Within hybrid DFT (HSE06), Ag1 C1 N1 O1 [Cmcm] is found to have a theoretical least direct gap of 3.46 eV and a theoretical band gap with spin-orbit coupling of 3.18 eV. Experimentally, it has an optical gap of 4.0 eV (optical).